{"compound": "hexagonal Rb3Sb", "space_group": "P63/mmc", "method": "HSE06", "magnetization M [μB/atom]": 0.0}
{"compound": "LiSnN", "space_group": "P3m1", "system": "start: r²SCAN", "method": "G0W0@r²SCAN", "lowest direct QP gap from one-shot GW starting from r2SCAN [eV]": 2.37, "offset of the smallest direct gap above the band gap in G0W0 starting from r2SCAN [eV]": 0.85}
{"compound": "LiMnCrF6", "space_group": "R3", "method": "r2SCAN", "volumetric mass density [g/cc]": 3.42, "energy relative to competing phases [meV/atom]": 61, "cohesive energy per atom [eV atom⁻¹]": 4.53, "observed": "LiMnCrF6 (trigonal, P321): density = 3.64 g/cm³ (pycnometry)"}
{"compound": "Tl3B3S10", "space_group": "P-1", "method": "r2SCAN", "ΔEf [eV atom⁻¹]": -0.4}
{"compound": "potassium amide", "space_group": "P21/m", "method": "HSE06", "calculated energy band gap [eV]": 3.6}
{"compound": "double perovskite Ba2CdWO6", "method": "r²SCANh", "calculated smallest direct gap [eV]": 4.56, "volumetric mass density [g/cc]": 7.63, "energy relative to competing phases [meV/atom]": -34}
{"compound": "KCo3Te3", "space_group": "C2/m", "method": "r²SCAN+rVV10", "volume [Å³ per atom]": 26}
{"compound": "KCo2F6", "space_group": "F-43m", "method": "r²SCAN+U", "volume [Å³ per atom]": 14}
{"compound": "ordered Rb0.2Li0.8F", "space_group": "F-43m", "method": "HSE06", "calculated smallest direct gap [eV]": 7.55, "volumetric mass density [g/cc]": 2.63}
{"compound": "RbMnO2", "space_group": "P21/m", "method": "r²SCAN+U+rVV10", "volumetric mass density [g/cc]": 4.66}
{"compound": "TlAlI4", "space_group": "P21", "method": "PBE", "ΔEf [eV atom⁻¹]": -0.7}
{"compound": "potassium trifluoroberyllate", "space_group": "P212121", "method": "PBE", "volume [Å³ per atom]": 16}
{"compound": "Sr4Co3O9", "space_group": "Cm", "method": "r²SCAN+U", "ΔEf [eV atom⁻¹]": -2.2}
{"compound": "Y2NiPbP", "space_group": "P63/mmc", "method": "r2SCAN", "volumetric mass density [g/cc]": 7.12, "energy relative to competing phases [meV/atom]": 40, "cohesive energy per atom [eV atom⁻¹]": 4.86, "N(EF) [per eV per atom]": 0.43}
{"compound": "Li2Mg3Zn2P4", "space_group": "P-42m", "method": "r²SCANh", "calculated smallest direct gap [eV]": 0.42, "volumetric mass density [g/cc]": 2.79}
{"compound": "MnPdGa", "space_group": "P63/mmc", "method": "PBE", "volumetric mass density [g/cc]": 8.63, "energy relative to competing phases [meV/atom]": 110, "cohesive energy per atom [eV atom⁻¹]": 3.74, "N(EF) [per eV per atom]": 0.67}
{"compound": "1T-ZrSe2", "space_group": "P-3m1", "method": "r²SCAN+D4", "magnetization M [μB/atom]": 0.0}
{"compound": "Cs3TaS4", "space_group": "Cmc21", "method": "r²SCAN+rVV10", "magnetization M [μB/atom]": 0.0}
{"compound": "TiCr2", "space_group": "P6/mmm", "system": "spin polarisation off", "method": "r2SCAN", "volumetric mass density [g/cc]": 6.45, "cohesive energy per atom [eV atom⁻¹]": 3.35, "N(EF) [per eV per atom]": 1.215}
{"compound": "perovskite barium hafnium sulfide", "method": "PBE", "magnetization M [μB/atom]": 0.0}
{"compound": "mercury indium sulfide", "space_group": "Fd-3m", "method": "DD-r²SCANH with spin-orbit coupling", "DD-r2SCANH minimum direct gap minus fundamental gap [eV]": 0.24}
{"compound": "SrHgIn3", "space_group": "I4mm", "method": "r2SCAN", "volumetric mass density [g/cc]": 7.53, "energy relative to competing phases [meV/atom]": -17, "cohesive energy per atom [eV atom⁻¹]": 2.32, "N(EF) [per eV per atom]": 0.23}
{"compound": "Na2PdC2", "space_group": "Pnnm", "method": "r2SCAN", "calculated smallest direct gap [eV]": 1.42, "observed": "Na2PdC2 (P-3m1): smallest direct gap = 2.09 eV (powder, diffuse reflectance)"}
{"compound": "NaZn4As3", "space_group": "P4/mmm", "method": "r²SCAN+rVV10", "volumetric mass density [g/cc]": 5.19, "cohesive energy per atom [eV atom⁻¹]": 2.41}